DFT results

When CdF₂I₂Rb₂ [I4/mmm, No. 139] (-1% equibiaxial strain in (001)) is calculated with r²SCAN (remark: without LO-TO splitting), the highest zone-center phonon is 217 cm-1. We ran r²SCAN on AgCr₄NiTe₈ [F-43m, No. 216] (remark: doubtful: the run may have ended in a false, metastable or unconverged electronic or spin state; without LO-TO splitting) and found that its highest zone-center phonon is 240 cm-1. When rock salt lanthanum monoselenide is calculated with PET-OMAD-S (machine-learned potential) (remark: without LO-TO splitting), the highest zone-center phonon is 161 cm-1. We ran GGA-PBEsol on CdGaSrZn₂ [I4mm, No. 107] (remark: without LO-TO splitting) and found that its highest zone-center phonon is 189 cm-1. When Cu2BiAlOSe3 [P1] is calculated with SevenNet-0 (machine-learned potential) (remark: without LO-TO splitting), the highest zone-center phonon is 672 cm-1. When AlVO4 [F-43m] is calculated with MACE-MPA-0 (machine-learned potential) (remark: without LO-TO splitting), the highest zone-center phonon is 975 cm-1. When AlS₆ScY₂ [R3, No. 146] is calculated with r²SCAN+D3(BJ) (remark: without LO-TO splitting), the highest zone-center phonon is 357 cm-1. When AZTS [Pc, No. 7] is calculated with HSE06 (remark: without LO-TO splitting), the highest zone-center phonon is 359 cm-1. When PtS₃Se₃Sn₂ [P3m1, No. 156] (+2.4% strain applied along the [0001] axis) is calculated with r²SCAN+D3(BJ) (remark: without LO-TO splitting), the highest zone-center phonon is 339 cm-1. We ran SOGGA on rutile germanium oxide [P4₂/mnm, No. 136] (shear strain of +1.8% between the [001] and [100] directions) (remark: without LO-TO splitting) and found that its highest zone-center phonon is 822 cm-1. In experiments on unstrained GeO2 (rutile-type, P42/mnm), the highest zone-centre phonon is 873 cm⁻¹ (300 K, micro-Raman spectroscopy). When ordered W₀.₇₅Mo₀.₂₅Se₂ [P-6m2, No. 187] (+1.2% equibiaxial strain in (0001)) is calculated with GFN1-xTB (tight binding) (remark: doubtful: it relaxed to a cell whose proportions differ from the given one's by over 8%; without LO-TO splitting), the highest zone-center phonon is 304 cm-1. We ran LDA on GeSbV [I4mm, No. 107] (in the VGeAs lattice) (remark: without LO-TO splitting) and found that its highest zone-center phonon is 306 cm-1.